We ran SevenNet-0 (machine-learned potential) on AgZnPO4 (I-4, tetragonal) (-0.8% biaxial strain in the (001) plane) and found that its cell volume per atom is 14.8 Å3/atom. In the lab, unstrained AgZnPO4 (P21/c) shows a volume of 14.08 Å³/atom (296 K, diffraction).

When ScY2AlO6 (C2/m, monoclinic) is calculated with SG4, the directional harmonic mean hole mass ⟨1/m_h*⟩⁻¹ is 1.037 m₀.

When ordered Sn0.4Ge0.6 (R3m, rhombohedral) is calculated with DFT-PBEsol, the second-order elastic constant C33 is 109.1 GPa, the second-order elastic constant C44 is 28.84 GPa, the Poisson's ratio (Hill) is 0.256, the empirical Vickers hardness estimate is 4.777 GPa, the longitudinal wave velocity of the polycrystalline aggregate is 4.188 km s⁻¹ and the aggregate shear-wave velocity V_S is 2.397 km s⁻¹.

When Al5PAs3Sb (Imm2, orthorhombic) is calculated with HSEsol, the theoretical energy band gap is 1.66 eV.

When Al3GaP2As2 (Amm2, orthorhombic) (+0.8% uniaxial strain along [100]) is calculated with DFT-r2SCAN, the lowest zone-center optical phonon frequency (negative if imaginary) is 82.10 1/cm, the average electronic part of the relative permittivity is 8.386 and the long-wavelength index of refraction (isotropic average) is 2.896.

We ran PET-OMAD-S (machine-learned potential) on scheelite-type RbTcO4 and found that its cell volume per atom is 18.6 Å3/atom. When it is measured, the volume is 18.70 Å³/atom (diffraction).

When HfGaAl2 (Fmmm, orthorhombic) is calculated with MS2, the DOS near E_F (about ±0.4 eV) is 0.304 states/eV per atom.

We ran DFT-PBEsol on LiIBr2 (C2/m, monoclinic) (remark: doubtful) and found that its static dielectric constant κ is 12.4.

We ran r²SCAN-L on Ni3Si (Pm-3m) and found that its DOS near E_F (about ±0.2 eV) is 0.581 states/eV per atom and its ⟨v_F⟩ is 1.483 10⁵ m/s.

We ran DFT-HSE06 on La4NiPt3Si4 (C2, monoclinic) (at 1 GPa) and found that its theoretical energy band gap is 0.00 eV.

We ran EAM (force field) on Co2AgAl (P3m1, trigonal) (+1% uniaxial strain along [1-100]) and found that its cell volume per atom is 14.1 Å3/atom.

We ran DFT-PBEsol on Y3Zr2TiN6 (C2/m, monoclinic) and found that its compression modulus is 218 GPa.

We ran DFT-HSE06 on IrCu2Al4 (Cmmm, orthorhombic) and found that its formation energy from the elements is -0.55 eV atom⁻¹.

When MgZnGa4O8 (R3m) is calculated with DFT-PBEsol (remark: doubtful), the directional harmonic mean hole mass ⟨1/m_h*⟩⁻¹ is 2.181 m₀.

When Y3Cu2Al (P4/mmm, tetragonal) is calculated with DFT-r2SCAN, the formation energy from the elements is -0.32 eV atom⁻¹.

We ran DFT-HSE06 on Ti3Ag (Pm-3n) (-3% biaxial strain in the (001) plane, other dimensions held) and found that its DOS near E_F (about ±0.2 eV) is 0.657 states/eV per atom, its E_strain is 30.65 meV per atom and its mean in-plane stress (negative in compression) is -10.88 GPa.